Calculated properties

formula	symmetry	case	theory	remark	result	experiment
C₇H₈Cl₂O₄	No. 5	-	r2SCAN0	-	calculated minimum vertical band gap 6.425 eV	-
BaAuSn	No. 62	-	DFT (r2SCAN)	doubtful: it includes the strain energy of another functional's geometry	ΔE (vs. P-6m2 phase) 28.38 meV/atom	-
In₄BSb₂As₃	No. 160	-	PET-OMAD-S (machine-learned potential)	-	Hill-averaged shear modulus GH 16.68 GPa; isotropic Young's modulus in the Voigt–Reuss–Hill (VRH) scheme 45.17 GPa; elastic stiffness constant C11 65.47 GPa; elastic stiffness constant C12 43.43 GPa; elastic stiffness constant C13 36.60 GPa; elastic stiffness constant C33 108.6 GPa	-
Cu2ZnGeS4	Ama2	-	r2SCAN0	-	calculated minimum vertical band gap 2.443 eV	Cu2ZnGeS4 (Pmn21): smallest direct gap = 2.38 eV (300 K, electrolyte electroreflectance)
VSi	P213	-	DFT (r2SCAN)	-	volumetric mass density 5.020 g/cm^3; nearest-neighbor distance averaged over all atoms 2.377 Å; a 4.711 Å; average nearest-neighbor distance at the 13-coordinate V site 2.696 Å	-
YUO₄	No. 123	(001)-plane biaxial strain: +0.8%	MGGAC	-	magnetic moment 0.17 μB/atom	-
Cs₄TaV₃N₈	No. 115	lattice fixed to that of Cs₄TaNb₃N₈	DFT-PBEsol	-	effective mass of electrons 0.28 m0	-
BaSrMnO₄	No. 107	-	DFT-PBEsol	-	magnetic moment 0.00 μB/atom	-